[r2SCAN+rVV10] ordered Hg₀.₇₅Zn₀.₂₅S₀.₇₅Te₀.₂₅ (R3m, rhombohedral): V/N = 26 Å^3/atom
[GGA-PBEsol] Ni3Sn (I4/mmm), -3% biaxial strain in the (110) plane, other dimensions held: min. optical phonon freq. at Γ (imag. as negative) = 184.3 cm^-1
[r²SCAN] Na₂ThAs₂ (P-3m1, trigonal), -1.2% biaxial strain in the (11-20) plane: V/N = 26 Å^3/atom
[GGA-PBEsol] cubic SrF2 (Fm-3m): V/N = 16 Å^3/atom; vs experiment: volume = 15.54 Å³/atom (diffraction)
[GGA-PBEsol] Ni₄AuGa₃ (P4/mmm, tetragonal): electronic density of states near the Fermi level (within about 0.2 eV) = 0.560 states/eV per atom, Hill shear modulus = 45.05 GPa, VRH-averaged elastic modulus E = 124.8 GPa, C11 = 263.8 GPa, C12 = 112.7 GPa, C13 = 169.4 GPa
[GGA-PBEsol] Ca2MgNAs (P4/mmm): C44 = 63.58 GPa, ν_VRH = 0.175, polycrystalline longitudinal sound velocity = 6.697 km/s, aggregate shear-wave velocity V_S = 4.202 km/s, θ_D^el = 517.4 K
[GGA-PBEsol] ordered Ga₀.₅Al₀.₅As₀.₂₅Sb₀.₇₅ (P3m1, trigonal), +1% biaxial strain in the (11-20) plane: electronic density of states near the Fermi level (within about 0.2 eV) = 0.033 states/eV per atom, energy difference ΔE with respect to the unstrained lattice = 1.909 meV per atom, average in-plane normal stress (+ tensile, − compressive) = 1.116 GPa
[HSE] AgCr4NiS8 (F-43m), on the lattice of AgCr4NiSe8 (remark: doubtful): theoretical band gap = 0.3 eV
[GGA-PBEsol] KIrS₂ (P-3m1, trigonal): electron effective mass m* = 0.43 m0
[HSE06+BSE] RbK2ScCl6 (R-3), +1.5% uniaxial strain along [11-20]: binding energy of the lowest Q = 0 exciton = 2.332 eV, lowest dipole-allowed exciton energy = 3.965 eV, RI at 589 nm (incl. excitons) = 1.746
[GAM] PbCdSn₂Se₄ (P2/m, monoclinic): V/N = 30 Å^3/atom
[r²SCAN] HfSc₃Ta₄Ga₄ (I4mm, tetragonal): electronic density of states near the Fermi level (within about 0.4 eV) = 0.641 states/eV per atom, Γ-point frequency of the computational cell's topmost phonon branch = 231.0 cm^-1
[r²SCAN] La₂Pt₂Hg (Immm, orthorhombic), on the lattice of La2Pt2Zn: electronic density of states near the Fermi level (within about 0.2 eV) = 0.663 states/eV per atom
[EAM (force field)] L10 NiFe (P4/mmm), +0.5% biaxial strain in the (110) plane: energy difference ΔE with respect to the unstrained lattice = 0.781 meV per atom, average in-plane normal stress (+ tensile, − compressive) = 2.350 GPa
[r2SCAN+D3(BJ)] GaPO₄ (F-43m, cubic): V/N = 19 Å^3/atom; vs experiment: GaPO4 (P3121): volume = 12.74 Å³/atom (293 K, diffraction)
[GGA-PBEsol] GaAl₂PAs₂ (Immm, orthorhombic): electronic density of states near the Fermi level (within about 0.2 eV) = 0.409 states/eV per atom, Hill shear modulus = 36.06 GPa, VRH-averaged elastic modulus E = 95.68 GPa, ν_VRH = 0.327, polycrystalline longitudinal sound velocity = 5.403 km/s, aggregate shear-wave velocity V_S = 2.742 km/s
[HSE] CaTiPt2Ga (I-4m2): electronic density of states near the Fermi level (within about 0.2 eV) = 0.665 states/eV per atom
[HSE] ordered Al₀.₂₅Ga₀.₇₅P₀.₅As₀.₂₅Sb₀.₂₅ (Pmm2, orthorhombic): Γ-point frequency of the computational cell's topmost phonon branch = 406.7 cm^-1, ΔE_mix vs. Pmm2 Ga₄P₂AsSb and Pmm2 Al₄P₂AsSb = -6.302 meV per atom
[HSE] SmRh3C (Pm-3m): theoretical band gap = 0.0 eV
[SG4] BaPbSe2 (P63/mmc), on the lattice of BaCaSe2 (remark: without LO-TO splitting): highest phonon wavenumber at q = 0 (without LO–TO splitting) = 179 cm^-1
[r²SCAN] PbN₃Cl (P2₁/m, monoclinic): theoretical band gap = 3.2 eV
[HSE] Li2Ni3Si (R-3m): bulk modulus B = 115 GPa
[GGA-PBEsol] CsO₂Cl (C2/c, monoclinic) (remark: without LO-TO splitting): highest phonon wavenumber at q = 0 (without LO–TO splitting) = 856 cm^-1
[PBEsol+SOC] FeGeN₂ (P6₃/mmc, hexagonal): theoretical band gap = 0.0 eV
[PET-MAD-S 1.6 (machine-learned potential)] BaRaPdO₃ (C2/c, monoclinic): bulk modulus B = 89 GPa
[WC] CaNiC (P4₂/mmc, tetragonal), on the lattice of CaNiN: min. optical phonon freq. at Γ (imag. as negative) = 110.9 cm^-1
[r²SCAN] Fe₃Co₄Ga (P4/mmm, tetragonal) (remark: without LO-TO splitting): highest phonon wavenumber at q = 0 (without LO–TO splitting) = 307 cm^-1
[GGA-PBEsol] Sc₂Au₂CuZnAl₂ (P-4m2, tetragonal): formation enthalpy = -0.6 eV/atom
[GGA-PBEsol] ordered Cd₀.₅Mg₀.₅Te (Pmm2, orthorhombic): formation enthalpy = -0.6 eV/atom
[rVV10] Mg₂PbSiBi₄ (I-4, tetragonal) (remark: doubtful: it includes the strain energy of another functional's geometry): formation enthalpy = 0.1 eV/atom
[PBEsol+SOC] CaMgS₂ (P4/mmm, tetragonal): theoretical minimum direct band gap = 2.240 eV
[r²SCAN] V₂IrC (R-3m, rhombohedral): electronic density of states near the Fermi level (within about 0.2 eV) = 0.692 states/eV per atom, mean magnitude of the group velocity on the Fermi surface = 3.626 10⁵ m/s, direction-averaged Drude plasma frequency = 5.362 eV, ab-plane unscreened plasma frequency = 6.218 eV, ω_p ∥ c = 2.986 eV, ⟨ρλ⟩ (orientational average) = 7.744 10⁻¹⁶ Ω m²